triclinic C₁₇H₂₂O₅S (P1, No. 1); rVV10; lattice constant a 7.495 Å; lattice constant b 8.141 Å; lattice constant c 8.356 Å; density 1.413 g/cm³; mean distance to the nearest neighbour 1.161 Å; shortest distance from S to its first shell of neighbours 1.845 Å; vs expt.: a = 7.61, b = 8.278, c = 8.347 Å (single crystal, 100 K, single-crystal X-ray diffraction, on the paper's own axes)